First-principles data

With r2SCAN+D3(BJ), we obtain for P substituting for Te (site 3 of 4) in TaTe4I (P-1) (6.25% P) a length of lattice vector a of 6.802 Å, a unit-cell edge length b of 8.637 Å, a unit-cell parameter c of 7.676 Å, an average distance from the dopant site to its 4 nearest neighbors of 2.684 Å and a relative change in volume per atom of -1.245 %.
Calculations on a Sc atom occupying a Hf lattice site in ZrHf3C2 (#166) (1 out of 12) with r2SCAN yield a length of lattice vector a of 6.600 Å, a unit-cell parameter c of 15.87 Å, an average distance from the dopant site to its 3 nearest neighbors of 2.301 Å and a relative change in volume per atom of 0.389 %.
Calculations on HgBa2As2 (#36) with HSE06 yield a length of lattice vector a of 4.605 Å, a unit-cell edge length b of 17.48 Å, a unit-cell parameter c of 8.112 Å, a D_calc of 6.360 g/cm3, a mean nearest-neighbour (NN) spacing of 2.964 Å and an average nearest-neighbor distance around As (CN = 2) of 2.853 Å.
Calculations on Ni substituting for Mg in Mg2Sc6O (Fm-3m) (1 in 8) with r2SCAN yield a length of lattice vector a of 9.031 Å, an average distance from the dopant site to its 12 nearest neighbors of 3.090 Å and a relative change in volume per atom of -2.132 %.
With r2SCAN, we obtain for a Cr atom occupying a Ru lattice site in Al6Ru (#63) (1 out of 4) a length of lattice vector a of 7.507 Å, a unit-cell edge length b of 6.493 Å, a unit-cell parameter c of 8.901 Å, an average distance from the dopant site to its 10 nearest neighbors of 2.544 Å and a relative change in volume per atom of -0.166 %.
With r2SCAN+D3(BJ), we obtain for PtSn2S6 (#12) a length of lattice vector a of 13.12 Å, a unit-cell edge length b of 3.623 Å and a unit-cell parameter c of 8.419 Å.
Calculations on Al2GaPSb2 (#44) with HSE06 yield a length of lattice vector a of 4.194 Å, a unit-cell edge length b of 12.57 Å, a unit-cell parameter c of 5.921 Å, a D_calc of 4.236 g/cm3, a mean nearest-neighbour (NN) spacing of 2.475 Å and a smallest interatomic separation of 2.372 Å.
With PBEsol, we obtain for a Mn atom occupying a Co lattice site (site 2 of 9) in Co9Ir5 (#156) (x_Mn = 11.1%) a length of lattice vector a of 2.616 Å, a unit-cell parameter c of 28.32 Å, an average distance from the dopant site to its 12 nearest neighbors of 2.566 Å and a relative change in volume per atom of -0.158 %.
Calculations on Pd2Pt2Ca2P3 (#119) with r2SCAN yield a length of lattice vector a of 4.112 Å and a unit-cell parameter c of 19.00 Å.
With HSE06, we obtain for a Ga atom occupying a Si lattice site in thortveitite-type indium disilicate (1 out of 8) a length of lattice vector a of 6.558 Å, a unit-cell edge length b of 8.752 Å, a unit-cell parameter c of 4.796 Å, an average distance from the dopant site to its 4 nearest neighbors of 1.826 Å and a relative change in volume per atom of 1.683 %.
Experiment gives Ag2HgSnSe4 (Pmn21) a = 8.461, b = 7.34, c = 6.99 Å (diffraction, on the paper's own axes). With r2SCAN, we obtain for Ag2HgSnSe4 (Pmn21) a length of lattice vector a of 8.464 Å, a unit-cell edge length b of 7.502 Å and a unit-cell parameter c of 7.102 Å.
Calculations on a Br atom occupying a Se lattice site (next to 3 Ag and 1 Cr) in CrAgSrSe3 (#11) (x_Br = 16.7%) with r2SCAN yield a length of lattice vector a of 8.015 Å, a unit-cell edge length b of 3.900 Å, a unit-cell parameter c of 9.697 Å, an average distance from the dopant site to its 4 nearest neighbors of 3.000 Å and a relative change in volume per atom of 7.507 %.